First-principles data

Formula, Space group, System, Theory, Remark, Result, measured
rhombohedral antimony, R-3m, -, r2SCANh, -, cell volume per atom 31.6 Å³/atom, "volume 30.21 Å³/atom (299 K, diffraction)"
orthorhombic NaInTe2O6, Pbca, -, r2SCAN0, -, enthalpy of formation -1.43 eV per atom, -
monoclinic Na2Ti6O13 (sodium hexatitanate), C2/m, -, r2SCAN+rVV10, -, cell volume per atom 12.1 Å³/atom, volume 12.20 Å³/atom (diffraction)
orthorhombic BaMnF4 (barium manganese fluoride), Cmc2_1, -, rVV10, -, cell volume per atom 16.0 Å³/atom, "volume 15.93 Å³/atom (245 K, diffraction)"
langasite-type STGS, -, -, PBE0, -, enthalpy of formation -2.80 eV per atom, -
alpha-tellurium dioxide, -, -, BLYP, -, electronic dielectric constant 5.13, "electronic permittivity 5.38 (alpha, tetragonal paratellurite, single crystal, along c, 300 K, FT-IR reflectance)"
columbite calcium metaniobate, -, -, DFT (PBE), -, cell volume per atom 13.0 Å³/atom, volume 12.41 Å³/atom (diffraction)
cementite (iron carbide), -, -, DFT (PBEsol), -, cell volume per atom 9.0 Å³/atom, "volume 9.66 Å³/atom (60 K, diffraction)"
rock-salt NaBr, Fm-3m, on the r2SCAN+rVV10 structure, "r2SCAN+rVV10 with independent particles and HSE06's gap, at 589 nm", -, n 1.72; birefringence δ 0.000, refractive index 1.616 (at 2000 nm)
Ba4Ag3Ge20, Pm-3n, -, RPBE, -, cell parameter a 11.129 Å, "a = 10.847 Å (clathrate type I, 298 K)"
trigonal Ta4Ba5O15, P-3m1, -, HSE06+D3, -, electronic dielectric constant 4.23, -
rock-salt cesium fluoride, -, -, revPBE+D3, -, electronic dielectric constant 2.25, electronic permittivity 2.16 (293 K)
triclinic Cs2In2Te6O16, P-1, -, B3LYP, -, cell parameter a 5.904 Å; length of lattice vector b 8.093 Å; cell length c 11.512 Å; lattice angle α 79.32 degrees; angle between the a and c axes 89.65 degrees; lattice angle γ 71.99 degrees, -
kosmochlor (CrNaSi2O6), -, -, SCAN, -, enthalpy of formation -2.82 eV per atom, -
orthorhombic TiOCl (titanium(III) oxychloride), Pmmn, -, HSEsol, -, aggregate shear modulus 16.5 GPa; Young's modulus (isotropic average) 39.5 GPa; ν (polycrystalline) 0.200; elastic constant C11 89.7 GPa; elastic constant C12 24.5 GPa; elastic constant C13 2.3 GPa, -
C49 zirconium disilicide, -, -, HSE06 hybrid DFT, -, cell parameter a 3.699 Å; length of lattice vector b 14.673 Å; cell length c 3.653 Å, "a = 3.698, b = 14.761, c = 3.665 Å (X-ray powder diffraction, on the paper's own axes)"
MnIrSn, F-43m, -, vdW-DF3-opt2, -, enthalpy of formation -0.06 eV per atom, -
B2 cesium chloride, -, -, r2SCAN0, -, calculated direct gap E_g^dir 7.72 eV, band gap 8.3 eV
NaCl-type yttrium monosulfide, -, -, SCAN, -, elastic constant C33 244 GPa; elastic constant C44 25.3 GPa; elastic constant C66 25.3 GPa, C44 30 GPa
lacunar spinel V4GaSe8, F-43m, -, HSEsol, -, enthalpy of formation -1.03 eV per atom, -
vanadium aluminum carbide MAX phase, P6_3/mmc, -, r2SCAN0, -, Debye temperature T_D 771 K, "Debye temperature 696 K (211 MAX phase, from elastic constants)"
xenotime yttrium phosphate, I4_1/amd, -, PBE0, the highest of several in any direction, ω_LO(Γ) 1203 1/cm, -
manganese germanium diphosphide chalcopyrite, -, -, HSE06 hybrid DFT, -, cell volume per atom 21.1 Å³/atom, -
α-quartz germania, P3_121, -, AM05, -, cell parameter a 5.050 Å; cell length c 5.712 Å, "a = 4.972, c = 5.648 Å (quartz type)"